DFT results

| formula | symmetry | measured | method | V/N [Å³ per atom] |
|---|---|---|---|---|
| ScSeI | Pmmn, #59 | - | rev-vdW-DF2 | 30.5 |
| V₃WB₄ | Amm2, #38 | - | DFT (r2SCAN) | 9.3 |
| ThGe₂O₆ | P3̄1m, #162 | - | DFT (r2SCAN) | 11.9 |
| Ni₂ZnGe | P2₁, #4 | - | DFT (PBE) | 12.6 |
| LaNiSn | Pnma | - | DFT (r2SCAN) | 22.4 |
| BaSrAl₆ | Pmma, #51 | - | DFT (r2SCAN) | 25.1 |
| Cs3Mg2F7 | I4/mmm | - | DFT (r2SCAN) | 16.8 |
| CdI2-type SnSe₂ | - | volume = 25.64 Å³/atom (diffraction) | r2SCAN+rVV10 | 26.3 |
| La₂Hf₅Be₁₂ | R3̄m, #166 | - | DFT (r2SCAN) | 14.9 |
| BeGa₂I₄ | P2₁, #4 | - | r2SCAN+rVV10 | 33.6 |
| WOSe₂ | P4/mbm, #127 | - | r2SCAN+rVV10 | 19.7 |
| FeCoNi₂P₂ | P2₁/m, #11 | - | DFT (r2SCAN) | 10.8 |
| B8 MgTe | - | MgTe (P63mc): volume = 32.42 Å³/atom (diffraction) | DFT (r2SCAN) | 26.3 |
| Ti₂VSi₅Sb | Pmmn, #59 | - | DFT (r2SCAN) | 14.9 |
| U₂Pt₂In | P4/mbm, #127 | - | DFT (r2SCAN) | 22.6 |
| LaIrAl | Pnma, #62 | - | DFT (PBE) | 21.2 |
| Zn₃S₂F₂ | C2/c, #15 | - | r2SCAN+rVV10 | 16.2 |
| Ca₂HgBr₆ | Pnnm, #58 | - | rev-vdW-DF2 | 31.6 |
| TiNb₇B₈S₈ | P3m1, #156 | - | DFT (r2SCAN) | 14.5 |
| Ba(OH)₂ | C2, #5 | Ba(OH)2 (P21/c): volume = 12.54 Å³/atom (295 K, diffraction) | r2SCAN+rVV10 | 13.4 |
| CmAl₄ | Imma, #74 | - | DFT (r2SCAN) | 19.0 |
| InGaTe₅ | I4̄, #82 | - | r2SCAN+rVV10 | 33.0 |
| NiAs-type TiS | - | volume = 15.18 Å³/atom (diffraction) | DFT (PBE) | 14.9 |
| CuGaCl4 | P-42c | volume = 24.90 Å³/atom (288 K, diffraction) | DFT (r2SCAN) | 24.9 |
| LiNdSe₂ | I4₁/amd, #141 | - | r2SCAN+rVV10 | 25.1 |
| Sn₃Te₄ | R3̄m, #166 | - | r2SCAN+rVV10 | 31.9 |
| Mg₂Hf₃ | P3̄m1, #164 | - | DFT (r2SCAN) | 22.4 |
| Zn3S2Cl2 | Pmmm | - | DFT (r2SCAN) | 23.3 |
| RbBF₄ | F4̄3m, #216 | RbBF4 (Pnma): volume = 15.61 Å³/atom (diffraction) | DFT (r2SCAN) | 16.6 |
| CaPaGe3 | Immm | - | DFT (r2SCAN) | 22.3 |
| PdO₂ | Pnnm, #58 | - | DFT (r2SCAN) | 10.4 |
| La₄Ni₂CdSn | P2₁/m, #11 | - | DFT (r2SCAN) | 28.1 |